DFT results

Crystal & Space group & System & Functional & Remark & Result & experiment \\
\hline
Sr$_{2}$MnAlO$_{5}$ & #46 & at T = 300 K & r²SCAN+U & - & lattice thermal conductivity 3.1 W/(m K); isotopically pure lattice thermal conductivity 3.1 W/(m K); lattice thermal conductivity in 100 nm grains 2.5 W/(m K); lattice thermal diffusivity 1.3 mm²/s; isochoric heat capacity 2.47 MJ/(m³ K); heat capacity weighted anharmonic linewidth percent of frequency 3.5 & - \\
melilite-type Er$_{2}$Be$_{2}$GeO$_{7}$ & - & at T = 300 K & r2SCAN meta-GGA & - & lattice thermal conductivity 4.5 W/(m K); isotopically pure lattice thermal conductivity 4.5 W/(m K); lattice thermal conductivity in 100 nm grains 2.7 W/(m K); lattice thermal diffusivity 1.7 mm²/s; isochoric heat capacity 2.65 MJ/(m³ K); heat capacity weighted anharmonic linewidth percent of frequency 2.5 & - \\
Sr2YbTaO6 & P21/c & at 300 K & r2SCAN meta-GGA & - & lattice thermal conductivity (a) 3.5 W/(m K); lattice thermal conductivity (b) 3.6 W/(m K); lattice thermal conductivity (c) 3.6 W/(m K) & - \\
Sr6Te5Se & C2/m & at 300 K & r²SCAN+rVV10 & - & lattice thermal conductivity (a) 6.3 W/(m K); lattice thermal conductivity (b) 5.7 W/(m K); lattice thermal conductivity (c) 6.4 W/(m K) & - \\
InSiTe$_{3}$ & #12 & at T = 300 K & r²SCAN+rVV10 & - & lattice thermal conductivity 2.3 W/(m K); isotopically pure lattice thermal conductivity 2.3 W/(m K); lattice thermal conductivity in 100 nm grains 1.4 W/(m K); lattice thermal diffusivity 1.9 mm²/s; isochoric heat capacity 1.23 MJ/(m³ K); heat capacity weighted anharmonic linewidth percent of frequency 2.2 & InSiTe3 (P-3): thermal conductivity = 0.75 W/(m K) (polycrystal, 95% dense, 295 K, laser flash) \\
Sm$_{3}$WO$_{6}$(BO$_{3}$) & #173 & at T = 600 K & r2SCAN meta-GGA & - & lattice thermal conductivity 1.8 W/(m K); isotopically pure lattice thermal conductivity 1.9 W/(m K); lattice thermal conductivity in 100 nm grains 1.6 W/(m K); lattice thermal diffusivity 0.60 mm²/s; isochoric heat capacity 2.99 MJ/(m³ K); heat capacity weighted anharmonic linewidth percent of frequency 5.1 & - \\
ilmenite-type MnGeO$_{3}$ & #148 & at T = 300 K & r²SCAN+U & - & lattice thermal conductivity (a) 12 W/(m K); lattice thermal conductivity (b) 12 W/(m K); lattice thermal conductivity (c) 8.1 W/(m K) & - \\
MnP$_{2}$O$_{7}$ & #4 & at T = 300 K & r²SCAN+U & - & lattice thermal conductivity (a) 6.9 W/(m K); lattice thermal conductivity (b) 3.9 W/(m K); lattice thermal conductivity (c) 5.6 W/(m K) & - \\
CdCl2-type NiI$_{2}$ & #166 & at T = 300 K & r²SCAN+U+rVV10 & - & lattice thermal conductivity 4.5 W/(m K); isotopically pure lattice thermal conductivity 4.5 W/(m K); lattice thermal conductivity in 100 nm grains 3.5 W/(m K); lattice thermal diffusivity 3.3 mm²/s; isochoric heat capacity 1.35 MJ/(m³ K); heat capacity weighted anharmonic linewidth percent of frequency 1.7 & - \\
In$_{2}$Se$_{5}$ & #87 & at T = 600 K & r²SCAN+rVV10 & - & lattice thermal conductivity 1.2 W/(m K); isotopically pure lattice thermal conductivity 1.2 W/(m K); lattice thermal conductivity in 100 nm grains 0.92 W/(m K); lattice thermal diffusivity 0.79 mm²/s; isochoric heat capacity 1.52 MJ/(m³ K); heat capacity weighted anharmonic linewidth percent of frequency 6.8 & - \\
ZnNi$_{9}$O$_{10}$ & #2 & at T = 600 K & r²SCAN+U & - & lattice thermal conductivity (a) 9.7 W/(m K); lattice thermal conductivity (b) 10 W/(m K); lattice thermal conductivity (c) 9.2 W/(m K) & - \\
hcp Re & - & at T = 600 K & r2SCAN meta-GGA & metallic, and in good metals electrons carry most of the heat; by r2SCAN, their part is 49 W/(m K) at 300 K; the lattice part leaves out scattering by electrons, so may be too high & lattice thermal conductivity 24 W/(m K); isotopically pure lattice thermal conductivity 24 W/(m K); lattice thermal conductivity in 100 nm grains 17 W/(m K); lattice thermal diffusivity 8.5 mm²/s; isochoric heat capacity 2.79 MJ/(m³ K); heat capacity weighted anharmonic linewidth percent of frequency 0.66 & - \\
LaRhTeO$_{6}$ & #163 & at T = 600 K & r2SCAN meta-GGA & - & lattice thermal conductivity (a) 4.5 W/(m K); lattice thermal conductivity (b) 4.5 W/(m K); lattice thermal conductivity (c) 3.1 W/(m K) & - \\
MnAlCrO4 & Imma & at 600 K & r²SCAN+U & - & lattice thermal conductivity 11 W/(m K); isotopically pure lattice thermal conductivity 11 W/(m K); lattice thermal conductivity in 100 nm grains 7.8 W/(m K); lattice thermal diffusivity 3.1 mm²/s; isochoric heat capacity 3.66 MJ/(m³ K); heat capacity weighted anharmonic linewidth percent of frequency 1.9 & - \\
YMoN$_{3}$ & #26 & at T = 600 K & r2SCAN meta-GGA & - & lattice thermal conductivity 3.4 W/(m K); isotopically pure lattice thermal conductivity 3.4 W/(m K); lattice thermal conductivity in 100 nm grains 2.8 W/(m K); lattice thermal diffusivity 1.2 mm²/s; isochoric heat capacity 2.90 MJ/(m³ K); heat capacity weighted anharmonic linewidth percent of frequency 4.3 & - \\
MnSc$_{2}$TeO$_{8}$ & #65 & at T = 600 K & r²SCAN+U & - & lattice thermal conductivity 9.8 W/(m K); isotopically pure lattice thermal conductivity 9.8 W/(m K); lattice thermal conductivity in 100 nm grains 7.2 W/(m K); lattice thermal diffusivity 2.9 mm²/s; isochoric heat capacity 3.37 MJ/(m³ K); heat capacity weighted anharmonic linewidth percent of frequency 2.4 & - \\
BaSnSi2O6 & Cmcm & at 600 K & r2SCAN meta-GGA & - & lattice thermal conductivity (a) 2.1 W/(m K); lattice thermal conductivity (b) 1.2 W/(m K); lattice thermal conductivity (c) 2.7 W/(m K) & - \\
Cu$_{2}$InGaS$_{4}$ & #121 & at T = 300 K & r2SCAN meta-GGA & - & lattice thermal conductivity (a) 8.9 W/(m K); lattice thermal conductivity (b) 8.9 W/(m K); lattice thermal conductivity (c) 7.2 W/(m K) & - \\
CuAlSnSe4 & I-4 & at 600 K & r²SCAN+rVV10 & - & lattice thermal conductivity 2.3 W/(m K); isotopically pure lattice thermal conductivity 2.3 W/(m K); lattice thermal conductivity in 100 nm grains 1.5 W/(m K); lattice thermal diffusivity 1.4 mm²/s; isochoric heat capacity 1.66 MJ/(m³ K); heat capacity weighted anharmonic linewidth percent of frequency 3.7 & - \\
MnSbSe$_{2}$I & #12 & at T = 300 K & r²SCAN+rVV10 & - & lattice thermal conductivity (a) 0.81 W/(m K); lattice thermal conductivity (b) 1.6 W/(m K); lattice thermal conductivity (c) 0.79 W/(m K) & - \\
chalcopyrite CuInS2 & I-42d & at 300 K & r2SCAN meta-GGA & - & lattice thermal conductivity (a) 8.9 W/(m K); lattice thermal conductivity (b) 8.9 W/(m K); lattice thermal conductivity (c) 9.6 W/(m K) & thermal conductivity = 0.037 W/(cm K) (chalcopyrite) \\
Ba2Bi2Si4O13 & C2/c & at 300 K & r2SCAN meta-GGA & - & lattice thermal conductivity 1.6 W/(m K); isotopically pure lattice thermal conductivity 1.6 W/(m K); lattice thermal conductivity in 100 nm grains 1.4 W/(m K); lattice thermal diffusivity 0.79 mm²/s; isochoric heat capacity 2.04 MJ/(m³ K); heat capacity weighted anharmonic linewidth percent of frequency 2.7 & - \\
BaGeSi$_{3}$O$_{9}$ & #188 & at T = 600 K & r2SCAN meta-GGA & - & lattice thermal conductivity (a) 2.0 W/(m K); lattice thermal conductivity (b) 2.0 W/(m K); lattice thermal conductivity (c) 3.7 W/(m K) & - \\
YBiSe$_{3}$ & #11 & at T = 600 K & r²SCAN+rVV10 & - & lattice thermal conductivity (a) 0.68 W/(m K); lattice thermal conductivity (b) 1.3 W/(m K); lattice thermal conductivity (c) 0.65 W/(m K) & - \\